DFT results

When monoclinic ordered CsLiCdSe$_{1.5}$S$_{0.5}$ (C2, #5) is calculated with PBEsol, the V/N is 26.8 Å^3/atom. We ran rev-vdW-DF2 on CdPtSn2O6 (Cmmm) (at 1.5 GPa) and found that its V/N is 12.8 Å^3/atom. We ran MACE-MPA-0 (machine-learned potential) on rhombohedral Al1 Mg1 O4 Sc1 (R3m, #160) and found that its V/N is 11.1 Å^3/atom. When trigonal ordered Zr$_{0.5}$Ti$_{0.5}$O (P321, #150) is calculated with r2SCAN, the V/N is 11.7 Å^3/atom. When B2NAs (P-4m2) (-0.8% uniaxial strain along [001]) is calculated with r2SCAN+rVV10, the V/N is 9.5 Å^3/atom. When tetragonal Ca2 Li1 N1 Rh1 (P4/mmm, #123) is calculated with r2SCAN, the V/N is 19.4 Å^3/atom. When tetragonal Fe1 Ge1 La3 (P4mm, #99) is calculated with HSE06, the V/N is 27.5 Å^3/atom. We ran PET-OMAD-S (machine-learned potential) on monoclinic Ca2 Mo1 O5 (C2, #5) (P = 3 GPa) and found that its V/N is 14.3 Å^3/atom. We ran r2SCAN+D3(BJ) on orthorhombic Bi1 Mg2 N3 (Cmc2$_{1}$, #36) and found that its V/N is 14.2 Å^3/atom. We ran r2SCAN on rhombohedral ordered PbS$_{0.6}$Se$_{0.4}$ (R$\bar{3}$m, #166) (uniaxial strain ε = -4.5% along [0001]) and found that its V/N is 27.4 Å^3/atom. We ran HSE06 on Na2SrPbBr6 (R3) and found that its V/N is 34.3 Å^3/atom. We ran r2SCAN-L on cubic In1 Pd4 Sr1 (F$\bar{4}$3m, #216) and found that its V/N is 19.3 Å^3/atom. When rock-salt GaTe (Fm-3m) is calculated with HSE06, the V/N is 25.2 Å^3/atom. As measured, GaTe (C2/m) has a volume of 29.94 Å³/atom (diffraction). When zinc blende silicon carbide is calculated with PET-MAD-S 1.6 (machine-learned potential), the V/N is 10.3 Å^3/atom. Measurements on SiC (F-43m) find a volume of 10.35 Å³/atom (diffraction). When trigonal H2 S1 Se1 Sr1 (P3m1, #156) is calculated with PET-MAD-S 1.6+D3(BJ) (machine-learned potential), the V/N is 22.9 Å^3/atom. When tetragonal Al3 Mg1 Ru2 (P4/mmm, #123) is calculated with MACE-MPA-0 (machine-learned potential), the V/N is 15.1 Å^3/atom. We ran LDA on rhombohedral ordered Mg$_{0.2}$Cd$_{0.8}$Se$_{0.4}$Te$_{0.6}$ (R3m, #160) (P = 2 GPa) and found that its V/N is 29.8 Å^3/atom. When orthorhombic ordered Hg$_{0.75}$Zn$_{0.25}$S (Amm2, #38) (P = 2 GPa) is calculated with vdW-DF3-opt2, the V/N is 23.7 Å^3/atom. When Ti2CuZn (I4/mmm) is calculated with HSE06, the V/N is 14.9 Å^3/atom. When La4Pd2Zn2BC (I4/mmm) (+1.2% uniaxial strain along [100]) is calculated with HSE06, the V/N is 23.5 Å^3/atom. We ran PBEsol on tetragonal Hf1 La1 Mg6 (P4/mmm, #123) and found that its V/N is 23.5 Å^3/atom. When HfTi3C4 (Pm-3m) is calculated with PBEsol, the V/N is 10.5 Å^3/atom. We ran r2SCAN+rVV10 on monoclinic Bi2 Cr1 Cu1 O6 (C2/m, #12) and found that its V/N is 11.9 Å^3/atom. When rhombohedral Mg1 S6 Se1 Zn6 (R3m, #160) is calculated with r2SCAN+rVV10, the V/N is 20.2 Å^3/atom. We ran r2SCAN on rutile tin dioxide (P4$_{2}$/mnm, #136) and found that its V/N is 12.1 Å^3/atom. Experimentally, SnO2 (P42/mnm) has a volume of 11.91 Å³/atom (diffraction). When monoclinic Cu2 Hg1 S2 Se1 Sn1 Te1 (Cm, #8) is calculated with r2SCAN, the V/N is 24.3 Å^3/atom. When monoclinic Pb3 S4 Sn1 (C2/m, #12) is calculated with HISS, the V/N is 25.9 Å^3/atom. When tetragonal Mg2 Ru2 Y1 (I4/mmm, #139) is calculated with HSE06, the V/N is 20.2 Å^3/atom. We ran PET-OMat-S (machine-learned potential) on cubic Al1 Cl6 Cs2 K1 (Fm$\bar{3}$m, #225) and found that its V/N is 31.5 Å^3/atom. We ran AM05 on α-Ti (P63/mmc) (-2.4% biaxial strain in the (10-10) plane) and found that its V/N is 16.3 Å^3/atom. Experiment gives unstrained Ti (P63/mmc) a volume of 17.66 Å³/atom (diffraction). When stannite Cu$_{2}$HgSiTe$_{4}$ (uniaxial strain ε = -0.8% along [100]) is calculated with PET-OMat-S (machine-learned potential), the V/N is 28.7 Å^3/atom. We ran PET-OMat-S (machine-learned potential) on tetragonal La1 Sc2 Si3 (P4/mmm, #123) and found that its V/N is 20.1 Å^3/atom.